formula & space group & functional & ΔH_f [eV per atom] & expt. \\
\hline
Zr2Co & I4/mcm & DFT-r2SCAN & -0.17 & formation enthalpy = -79.3 kJ/mol (by direct synthesis calorimetry) \\
CuNi4O5 & C2/m & r2SCAN+U+rVV10 & -1.11 & - \\
LaY(BO3)2 & Pmn21 & DFT-HSE06 & -3.19 & - \\
CuBS & R3m & r2SCAN+D4 & 0.08 & - \\